Crystal & Symmetry & Case & Functional & Volume [Å³/atom] & lab value \\
\hline
C3H5Cl5NNb & Pna21 & - & rVV10 & 16.9 & volume 18.20 Å³/atom (293 K, diffraction) \\
KNbS3 & Amm2 & - & PBEsol & 22.9 & - \\
Ga4NP3 & P3m1 & - & MACE-MPA-0 (machine-learned potential) & 18.6 & - \\
Hf2GaC & R3m & at 2 GPa & HSE06 & 16.2 & - \\
CaVAsO6 & P312 & - & HSE06 & 11.7 & - \\
ordered Mg0.2Cd0.4Hg0.4Se & R3m & - & PBEsol & 28.1 & - \\
LiLa2RuO6 & P21/c & - & MACE-MPA-0 (machine-learned potential) & 12.6 & volume 12.20 Å³/atom (diffraction) \\
MnCoPd2Cu8 & I4mm & - & MACE-MPA-0 (machine-learned potential) & 12.7 & - \\
ZrTaBSn & P3m1 & - & OFR2 & 17.4 & - \\
LaZr2Sn & Cmcm & - & r²SCAN & 28.1 & - \\
Ag3TaSSe3 & R3m & -1% biaxial strain in the (11-20) plane & r²SCAN & 29.2 & - \\
Zn3Al2S5Se & R3 & - & HSE06 & 21.5 & - \\
ordered K0.5Rb0.5CdCoCl6 & C2 & - & PET-OMat-S (machine-learned potential) & 28.9 & - \\
antifluorite Mg2Ge & Fm-3m & +2% biaxial strain parallel to (111) & PBEsol & 22.1 & - \\
CaLu2O4 & Fd-3m & - & HSE06 & 15.1 & CaLu2O4 (Pnma): volume 13.29 Å³/atom (diffraction) \\
MgPb5Se6 & R32 & - & r²SCAN & 34.1 & - \\